Computed values

Within r2SCAN meta-GGA, Sr2FeCuO4 in C2/m, #12 (at 1.5 GPa) is found to have a calculated bandgap of 0.98 eV.
Within r2SCAN meta-GGA, In4GaN5 in I4/m, #87 (-0.8% uniaxial strain along [100]) is found to have a calculated bandgap of 0.62 eV. When Ga0.2In0.8N (alloy, P63mc) is measured, the band gap is 0.98 eV (film, 10 K, photoluminescence).
Na2SrSe2 in P-3m1, #164 (-1% biaxial strain in the (11-20) plane) was studied in HSE06 hybrid DFT, where its calculated bandgap equals 3.36 eV.
IrSnSe4 in P2/m, #10 was studied in HSE06+D3(BJ), where its calculated bandgap equals 0.00 eV.
Within r2SCAN meta-GGA, Mn2Ag in I4/mmm, #139 (remark: not the ground state) is found to have a calculated bandgap of 0.00 eV.
MnFe2PdPt2 in P4mm (on the lattice of MnFe2PdNi2) was studied in HSE06 hybrid DFT (remark: doubtful: it relaxed to a cell whose proportions differ from the given one's by over 8%), where its calculated bandgap equals 0.00 eV.
Within HSE06 hybrid DFT, K2MgCl2I2 in I4/mmm (at 2 GPa) is found to have a calculated bandgap of 4.93 eV.
orthorhombic IrSi was studied in HSE06 hybrid DFT, where its calculated bandgap equals 0.00 eV.
Pt3NiSe8 in R-3m, #166 was studied in rev-vdW-DF2, where its calculated bandgap equals 0.00 eV.
Within DFT (PBEsol), Ti2MnPt2CuIn2 in P-4m2, #115 is found to have a calculated bandgap of 0.00 eV.
Within HISS, C7H13Cl2N in P212121, #19 (at 1 GPa) is found to have a calculated bandgap of 7.24 eV.
Within AM05, bcc In is found to have a calculated bandgap of 0.00 eV. When In (phase not stated) is measured, the band gap is 0 eV (a metal, no gap).
Cu3AsS4 in I-42m (at 3 GPa) was studied in HSE06 hybrid DFT, where its calculated bandgap equals 0.86 eV. As measured, Cu3AsS4 (I-42m) at ambient pressure has a band gap of 1.2 eV.
Co5Pd3 in R3m, #160 (no spin) was studied in optPBE-vdW, where its calculated bandgap equals 0.00 eV.
Within HISS, Ni12AlP3 in P4/mmm, #123 (+1.6% biaxial strain in the (100) plane, other dimensions held) is found to have a calculated bandgap of 0.00 eV.
Rh5Cu2 in Immm, #71 (+2.4% uniaxial strain along [001], other dimensions held) was studied in HSE12s, where its calculated bandgap equals 0.00 eV.